DFT results

Crystal, Symmetry, Theory, Volume [Å³/atom], experimental value
PbAu2O4, I41/a, DFT-r2SCAN, 14.3, -
TaCoP, Pnma, DFT (LDA), 12.1, -
P-AuBr, -, r²SCAN+D4, 27.9, volume 28.02 Å³/atom (diffraction)
NS2O2, Cm, r²SCAN+D4, 16.4, -
FeF3, R32, r²SCAN+U, 14.5, FeF3 (R-3c): volume 12.98 Å³/atom (diffraction)
GeP2, Cmc21, DFT-r2SCAN, 23.6, -
TlCdHfF7, Cmcm, DFT-r2SCAN, 16.0, -
cubic Li3Bi, -, DFT-r2SCAN, 18.9, -